Task: estimate the LDA result for Ag at a substitutional site in fcc Pt (substituted fraction x = 1/27) (remark: doubtful: it includes the strain energy of another functional's geometry).
Answer: substitution energy 0.16 eV

Task: estimate the GGA-PBE result for a neutral Ge vacancy (site 2 of 4) in ordered Si₀.₅Ge₀.₅ [P1, no. 1] (32-atom supercell, Ge-rich conditions).
Answer: formation energy 2.57 eV

Task: estimate the HSE06@PBE result for the (11-20) surface of InGaN2 [R3m] (8.5 Å film).
Answer: electron affinity χ 4.64 eV

Q: What does PBE+D3(BJ) give for Sb₈SeSTe₁₀ [P1̄, no. 2]?
A: The theoretical density is 6.462 g cm⁻³, the nearest-neighbor distance averaged over all atoms is 2.981 Å, the cell parameter a is 8.384 Å, the lattice parameter b is 8.392 Å, the unit-cell parameter c is 10.22 Å and the average nearest-neighbor distance around Se (CN = 6) is 3.018 Å.

Q: What does HSE06@PBE give for a freestanding sheet of GaIn₃Se₃S [Cm, no. 8] (1 layer thick)?
A: The calculated bandgap is 2.26 eV.

Task: estimate the GGA-PBE result for a neutral V vacancy in Rb4VS4 [P-43m] (36-atom cell).
Answer: DOS near E_F (about ±0.4 eV) 0.214 states/eV per atom, spin polarisation near the Fermi level -45.01 %, cell spin magnetic moment 0.999 μB and largest local magnetic moment (spin contribution) 0.126 μB

Q: What does optB88-vdW give for a (100) surface slab of Ni₃Pt₂ (t_film ≈ 8 Å, surface ∥ parent {211}_cubic, outermost Pt → Au)?
A: The DOS near E_F (about ±0.2 eV) is 1.593 states/eV per atom, the spin polarisation near the Fermi level is -72.97 % and the largest local magnetic moment (spin contribution) is 0.734 μB.

Q: What does BLYP give for the (110) surface plane of L10 PdFe (d_slab = 7.6 Å)?
A: The E_vac − E_F is 4.03 eV.

Q: What does SCC-DFTB+LJ (tight binding) give for bct C [I4/mmm, no. 139]?
A: The calculated direct band gap is 6.630 eV.
Experimentally, C (diamond, Fd-3m) has a smallest direct gap of 7.02 eV (single crystal, 295 K, type IIb, optical).

Task: estimate the LDA result for Al₂GaScO₆ [R3, no. 146].
Answer: CBM effective mass 0.49 mₑ

Q: What does r2SCAN+rVV10 give for rock-salt ZrN?
A: The DOS near E_F (about ±0.4 eV) is 0.311 states/eV per atom.

Q: What does r²SCAN give for a freestanding sheet of CoZn₃Br₈?
A: The ΔE_f is -1.01 eV/atom.

Q: What does GGA-PBEsol give for the (110) surface plane of face-centered cubic Ni (d_slab = 9.8 Å)?
A: The net magnetization is 0.66 μB per atom.

Q: What does GGA-PBE give for IrPdGe [Pm, no. 6] (remark: doubtful: it includes the strain energy of another functional's geometry)?
A: The ΔE_f is -0.21 eV/atom.

Q: What does r²SCAN give for the (11-20) surface of Al4AsSb3 [R3m] (4.3 Å film)?
A: The nearest-neighbor distance averaged over all atoms is 2.530 Å, the distance between the top and bottom atomic planes of the slab is 2.824 Å and the shortest interatomic distance d_min is 2.388 Å.

Task: estimate the PBEsol+U result for elpasolite CrKCs₂F₆.
Answer: cell volume per atom 18.0 Å^3/atom
Measurements on CrKCs2F6 (Fm-3m) find a volume of 18.25 Å³/atom (diffraction).